DFT results

PBEsol gives Cd substituting for Mg in Mg2ScNi9 (space group R-3m) (1 in 6) a density of states within about 0.4 eV of the Fermi level of 1.068 states/eV per atom, a spin polarisation near the Fermi level of -14.31 %, a net spin moment of the cell of 4.899 μB and a largest spin moment on one atom of 0.220 μB.
HSE06 gives Ga4CoCa (space group P21/m, #11) a density of states within about 0.4 eV of the Fermi level of 0.386 states/eV per atom.
mBEEF gives a V_Al^{0} center (site 3 of 5) in Al5P4Sb (space group Cm, #8) (50-atom cell) a net spin moment of the cell of 0.995 μB and a largest spin moment on one atom of 0.110 μB.
HSE06 gives Bi2Mg2RbCs (space group P4mm, #99) a calculated widest gap near the Fermi level of 0.910 eV and a calculated gap between filled and empty levels of 0.910 eV.
r2SCAN+SOC predicts that IrSn4 (space group Ccce) has a calculated band gap of 0.00 eV. As measured, IrSn4 (I41/acd) has a band gap of 0 eV (a metal, no gap).
r²SCAN gives a neutral C interstitial in Au9Ag2Sn (space group P4/mmm) (24-atom cell, from the pure elements) (remark: doubtful) a defect formation energy of 3.88 eV.
PBEsol predicts that Al2SSe2 (space group Imm2) has a transverse speed of sound in a polycrystal of 2.423 km/s and an elastic Debye temperature of 278.5 K.
PBEsol gives Pt6Hf4CdMg3 (space group Pm, #6) (remark: doubtful: it relaxed to a cell whose proportions differ from the given one's by over 8%) an energy of mixing from Mg2Hf2Pt3 and Cd2Hf2Pt3 in the R3m structure of 8.446 meV/atom.
r²SCAN gives a V_Co^{0} center in AlCoIrTi (space group P4mm, #99) (32-atom cell) a mean outward shift of the defect site's first shell of neighbours of -0.050 Å and a largest shift of a host atom of 0.086 Å.
SOGGA gives Ga4NP2Sb (space group P3m1, #156) (remark: doubtful: it includes the strain energy of another functional's geometry) an energy of formation of -0.08 eV/atom.
PBEsol gives a substitutional vanadium impurity at the yttrium site in ScY3O6 (space group R-3, #148) (1 in 12) a net spin moment of the cell of 2 μB and a largest spin moment on one atom of 1.595 μB.
HSE06 predicts that Zr6O3N (space group R3, #146) (remark: doubtful: it includes the strain energy of another functional's geometry) has an energy of mixing from Zr3O2 and Zr3N2 in the R-3c structure of -12.91 meV/atom.